Compound  Space group  System  lab value  Method  Remark  Result
chalcopyrite MgP2Si  -  uniaxial strain ε = -1% along [110]  unstrained MgP2Si (chalcopyrite, I-42d): band gap = 2.03 eV (298 K, pseudodirect, E perpendicular to c, photoconductivity)  HSE  -  calculated direct band gap 2.044 eV
HfTiNi2Ge4  P4mm  -  -  HSE  doubtful: the cells may be in different spin or electronic states, so their differences needn't come from the stated change  DOS within ~0.2 eV of E_F 0.425 states/eV per atom
GeH6K2  Fm-3m, cubic  in the K2SiH6 lattice  -  HSE  -  calculated direct band gap 2.444 eV
CsNa2RbSe2  P4mm, tetragonal  -  -  PET-OMat-S+D3(BJ) (machine-learned potential)  -  average volume per atom 31.6 Å3/atom
AuCsMgS2  Cmme, orthorhombic  -  -  PBE0  -  calculated band gap 3.71 eV
IrLaP2Pt  I-4m2, tetragonal  -  -  HSE  without LO-TO splitting  maximum zone-center phonon frequency (no LO-TO splitting) 354 cm-1
IrRhS6Sr  P312, trigonal  -  -  HSE  -  calculated band gap 0.00 eV
Al3NP2  C222  -  -  optB86b-vdW  doubtful: it includes the strain energy of another functional's geometry  E_form -0.77 eV/atom
AgRhSe2  R3m, rhombohedral  -  -  PET-MAD-S 1.6+D3(BJ) (machine-learned potential)  without LO-TO splitting  maximum zone-center phonon frequency (no LO-TO splitting) 252 cm-1
LiNaAg2I4  I-42m  -  -  r²SCAN  -  average volume per atom 36.7 Å3/atom
GaRh7  Fm-3m, cubic  uniaxial strain ε = +1.6% along [001]  -  GFN1-xTB (tight binding)  -  minimum optical phonon frequency ω_min at the Γ point (imaginary modes negative) 105.6 cm-1
MoNbSi4V2  Pmm2, orthorhombic  -  -  GGA-PBEsol  without LO-TO splitting  maximum zone-center phonon frequency (no LO-TO splitting) 436 cm-1
MoAs2  C2/m  -  MoAs2 (C2): volume = 16.77 Å³/atom (diffraction)  GGA-PBEsol  -  average volume per atom 16.6 Å3/atom
As2BaO8Zr  C2/m, monoclinic  -  -  GGA-PBEsol  -  bulk modulus K 49 GPa
H2SeSr2  I4/mmm, tetragonal  -  -  DD-RSH-CAM  -  calculated band gap 3.83 eV
NbVN  P31m  -  -  HSE  -  DOS within ~0.2 eV of E_F 0.316 states/eV per atom